r2SCAN gives Zr4N3 (R-3m) a net magnetic moment of 0.00 μB per atom. r2SCAN gives Ca5Os2H12 (Cm) a net magnetic moment of 0.00 μB per atom. HSE06 predicts that Rb3Bi2F9 (P-3m1) has a calculated least direct gap of 5.46 eV. PBE gives MoCr2C2 (Pnma) a volume of 9.5 Å³ per atom. r2SCAN gives Fe6Co2C (I4/mmm) a volume of 11.1 Å³ per atom. G0W0 from r2SCAN gives arsenopyrite-type RuSbTe (start: r²SCAN) a least direct gap by G0W0 from r2SCAN of 1.29 eV and an excess of the least direct gap over the band gap by G0W0 from r2SCAN of 0.14 eV. In experiments on it, the band gap is 0.5 eV. r2SCAN predicts that LaPd2Al2 (P4/nmm) has a density of 6.83 g/cm³, an energy above competing phases of -1 meV/atom, a cohesive energy of 4.75 eV/atom and a states at Fermi level of 0.71 per eV per atom. r2SCAN+U gives NaV4O10 (P21/c) (remark: the magnetic order is undecided) a net magnetic moment of 0.07 μB per atom. HSE06 predicts that Hg3ZnTe4 (I-42m) has a calculated least direct gap of 0.47 eV. r2SCAN gives Sr2YSbO6 (P21/c) a density of 5.69 g/cm³, an energy above competing phases of -72 meV/atom and a cohesive energy of 5.67 eV/atom. r2SCAN predicts that TlLa2MnS5 (I4/mcm) has a formation energy of -1.66 eV per atom. PBE predicts that PbFCl-type calcium hydride bromide has a calculated band gap of 4.21 eV. r2SCAN predicts that LaMg6Zn3 (P6/mmm) (non-spin-polarized) has a formation energy of -0.03 eV per atom. DD-r2SCANH with spin-orbit coupling predicts that Si3O4Br2Cl2 (I41) has an excess of the least direct gap over the band gap by DD-r2SCANH of 0.04 eV. r2SCAN gives MgS (magnesium sulfide) (P63/mmc) a bulk modulus of 64 GPa. In experiments on MgS (Fm-3m), the bulk modulus is 78.9 GPa (powder, high-pressure equation of state). r2SCAN+rVV10 gives BiSn2Se2I3 (P3m1) a density of 5.87 g/cm³, an energy above competing phases of 28 meV/atom and a cohesive energy of 2.88 eV/atom. r2SCAN+D4 predicts that GaTeCl (P3m1) has a net magnetic moment of 0.00 μB per atom. r2SCAN0 predicts that Fr2KYCl6 (C2/m) has a net magnetic moment of 0.00 μB per atom. r2SCAN gives ZrO2 (zirconium dioxide) (I4/mmm) a volume of 22.2 Å³ per atom. Experiment gives ZrO2 (P21/c) a volume of 11.72 Å³/atom (diffraction). HSE06 gives ordered W0.5Mo0.5Se2 (Pmma) a calculated band gap of 1.41 eV. When W0.5Mo0.5Se2 (monolayer, P63/mmc) is measured, the optical gap is 1.57 eV (monolayer, 300 K, photoluminescence). r2SCAN+U predicts that K2Ti4F13 (Fmmm) (remark: the magnetic order is undecided) has a net magnetic moment of 0.00 μB per atom. vdW-DF3-opt2 gives MgSO3 (magnesium sulfite) (R-3) a calculated excess of a free layer's least direct gap over its band gap of 0.20 eV, a depth of a free layer's highest filled level below the vacuum's of 6.56 eV, a step in the vacuum level across a free layer of 0.00 eV, a calculated excess of a free layer's band gap over the crystal's of 0.60 eV and a net moment of a free layer of 0 μB per nm². HSE06 gives TiO2 (titanium dioxide) (I4/mmm) a calculated band gap of 4.97 eV. In the lab, TiO2 (phase not stated) shows a band gap of 3.2 eV (pure). r2SCAN predicts that CaMn3O6 (R-3) has a net magnetic moment of 0.00 μB per atom.